First-principles data

Q: What does r2SCAN give for CeIrGe (cerium iridium germanide) in No. 62?
A: The average volume per atom is 19.6 Å³/atom.
Experimentally, it has a volume of 19.52 Å³/atom (diffraction).